Simulation summary

Q: What does LDA+U give for NiPtF₆ [R3̄] (under biaxial strain of -1.5% in the (0001) plane)?
A: The net magnetic moment μ is 0.25 μ_B/atom.
Experimentally, unstrained NiPtF6 (LiSbF6 type, R-3) has a saturation moment per atom of 0.136 μB (4.2 K, magnetization vs 1/H).

Task: estimate the SevenNet-l3i5 (machine-learned potential) result for CuBiH₄ [Cmmm] (remark: doubtful: it relaxed to a cell whose proportions differ from the given one's by over 8%).
Answer: lowest ω_opt(Γ) (< 0 if imaginary) -29.18 1/cm

Task: estimate the GGA-PBE result for PtCo₂Al₆ [Immm].
Answer: DOS near E_F (about ±0.2 eV) 0.604 states/eV per atom

Task: estimate the r²SCAN result for GaAlN2 [P3m1].
Answer: calculated electronic band gap 3.17 eV

Task: estimate the PET-OMat-S (machine-learned potential) result for CdZnS₂ [P3m1] (under biaxial strain of +2.4% in the (101̄0) plane).
Answer: energy difference ΔE with respect to the unstrained lattice 8.164 meV per atom and average in-plane stress (σ_xx + σ_yy)/2 (tensile > 0) 2.333 GPa

Task: estimate the LAK result for LaPd₃B [Pm3̄m] (at a pressure of 8 GPa).
Answer: volume per atom 16.9 A^3/atom
Experiment gives LaPd3B (Pm-3m) at ambient pressure a volume of 15.13 Å³/atom (diffraction).

Task: estimate the LDA result for BaSrTi₂O₆ [Fm3̄m] (under biaxial strain of -2.4% in the (110) plane).
Answer: density 6.001 g/cc, average nearest-neighbor distance 2.080 angstrom, d_min(Ti–first shell) 1.906 angstrom, longest Ti–X distance (X = first-shell neighbor) 1.945 angstrom and strain perpendicular to the (110) plane 1.573 %

Q: What does HSE give for LaLuTaNbO8 [P2]?
A: The calculated electronic band gap is 5.04 eV.

Q: What does GGA-PBE give for double perovskite Cs2AgAsCl6 [Fm-3m]?
A: The lowest ω_opt(Γ) (< 0 if imaginary) is 44.01 1/cm, the orientationally averaged electronic relative permittivity ε_r,∞ is 4.722, the isotropically averaged refractive index n(λ → ∞) is 2.173 and the birefringence Δn (n_e − n_o) is 0.000.

Q: What does LDA give for B₂NP [R3m] (under biaxial strain of -2% in the (0001) plane)?
A: The lowest ω_opt(Γ) (< 0 if imaginary) is 294.4 1/cm.

Task: estimate the LDA (VWN) result for MgScAlO₄ [R3m] (under biaxial strain of +1% in the (0001) plane).
Answer: calculated electronic band gap 4.01 eV

Task: estimate the GGA-PBEsol result for cubic KNbO₃.
Answer: unit-cell edge length a 3.984 angstrom, density 4.728 g/cc, average nearest-neighbor distance 2.157 angstrom and shortest interatomic distance involving Nb 1.992 angstrom
When it is measured, a = 4.02 Å (E2_1 (perovskite type)) and the density is 4.634 g/cm³ (cubic perovskite, calculated from crystal structure).